Compound  Symmetry  Case  Theory  Remark  Mean atomic volume [Å3/atom]  observed
LaBrI2  No. 63  +1.5% biaxial strain in the (010) plane  rVV10  -  38.1  -
MgIn3O (magnesium indium oxide)  No. 221  -  MACE-MPA-0 (machine-learned potential)  -  20.3  -
W-Mn compound W3Mn  No. 65  -  r2SCAN+rVV10  -  15.0  -
Ba3Sr3Te2Se4  No. 5  -  optB88-vdW  -  35.8  -
Sc-Ru-Au compound Sc3Ru2Au  No. 65  -  r2SCAN  -  17.1  -
Sc2SeP  No. 166  -  HISS  -  19.4  -
solid hydrogen peroxide (HO)  No. 92  at 6 GPa  HSE06+D3  -  6.5  HO (P41212) at ambient pressure: volume 8.24 Å³/atom (diffraction)
TaWV2S8 (tantalum tungsten vanadium sulfide)  No. 25  +1.6% biaxial strain in the (010) plane  rVV10  -  19.2  -
Cu2SiS3  No. 44  -2.25% biaxial strain in the (010) plane  LDA  -  16.2  -
AgCuF6 (silver copper fluoride)  No. 149  -  PBEsol  -  12.0  -
CdHg3O4  Pm  -2% biaxial strain in the (010) plane  BEEF-vdW  -  16.7  -
Mn2CoZn  P4mm  at 10 GPa  PBEsol  doubtful  10.8  -
Cd2GeSiAs4  I-4  -  HSE06  -  24.7  -
CsN2  I4/mmm  -  PET-MAD-S 1.6 (machine-learned potential)  -  25.7  -
Cr3Si-type Mo3Sn  -  -  LDA  -  15.8  -
Sr2Ir2AlSi (strontium iridium aluminum silicide)  No. 99  -  MACE-MPA-0 (machine-learned potential)  -  24.2  -
Sn2Ge2S2TeSe  No. 6  -  rVV10  -  26.9  -
Y-Zr-Ni compound YZr2Ni  No. 99  -  MACE-MPA-0 (machine-learned potential)  -  21.7  -
cubic SrF2  -  -  PBEsol  -  15.9  volume 16.26 Å³/atom (diffraction)
Sc-Ti-Cu-Al compound ScTiCu4Al2  No. 123  -  PBEsol  -  13.8  -
Ba  No. 229  +3% biaxial strain in the (001) plane  mBEEF  -  68.9  unstrained Ba (Im-3m): volume 63.44 Å³/atom (300 K, diffraction)
BeGeSb2  No. 122  -  LDA  -  24.3  -
Hf2ZrS3Te3  P3m1  -  rVV10  -  26.9  -
AlSe2 (aluminum selenide)  No. 2  -  HSE06+D3(BJ)  -  24.3  -
NaAg3HfS4  P-43m  -  r2SCAN  -  25.3  -
CrB2 (chromium boride)  No. 166  -  HSE12s+SOC  -  7.5  CrB2 (P6/mmm): volume 7.82 Å³/atom (diffraction)
Sn2SeS3  R-3m  +1.2% biaxial strain in the (0001) plane  r2SCAN  -  25.0  -
Hf2Nb3Mo  Cmmm  -  HSE06  -  18.9  -
Ga2Al2P3Sb  No. 160  -  PET-OMat-S (machine-learned potential)  -  23.0  -
GeTe2  No. 60  -  MACE-MPA-0 (machine-learned potential)  -  30.5  -
RhPt  P4/nmm  -  PET-OMAD-S (machine-learned potential)  -  14.2  -
In2GaAlN4  P-42m  -3% biaxial strain in the (001) plane  r2SCAN  -  12.7  -